| formula | space group | case | observed | functional | remark | result |
|---|---|---|---|---|---|---|
| Cu₃La₄Ge | Pmm2 | +2.4% biaxial strain in the (001) plane | - | HISS | - | calculated band gap E_g 0.00 eV |
| TiLa₂O₅ | Cmcm | - | - | GGA-PBEsol | - | calculated band gap E_g 3.10 eV |
| ordered Cs₂NaAs₀.₅P₀.₅ | P6̄m2 | - | - | HSE | doubtful: it relaxed to a cell whose proportions differ from the given one's by over 8% | heat of formation -0.31 eV per atom |
| ordered InAs₀.₈Sb₀.₂ | R3m | - | - | MACE-MPA-0 (machine-learned potential) | - | lowest optical phonon frequency at Γ (imaginary shown as negative) 26.56 cm-1 |
| ordered In₀.₂₅Ga₀.₇₅P₀.₂₅Sb₀.₇₅ | P3m1 | - | - | GGA-PBEsol | - | lowest optical phonon frequency at Γ (imaginary shown as negative) 29.36 cm-1 |
| roquesite (InCuS₂) | - | - | formation enthalpy = -222 kJ/mol (give or take 0.034, from 902 to 1,110 K, by Knudsen-cell mass spectrometry) | r²SCAN | doubtful: it includes the strain energy of another functional's geometry | heat of formation -0.65 eV per atom |
| KBr₂ | R3̄m | - | - | r²SCAN | without LO-TO splitting | highest phonon wavenumber at q = 0 (without LO–TO splitting) 225 cm-1 |
| ordered Mn₂Ga₀.₅Al₀.₅ | Cmmm | - | - | r2SCAN+rVV10 | - | electronic density of states near the Fermi level (within about 0.2 eV) 0.981 states/eV per atom |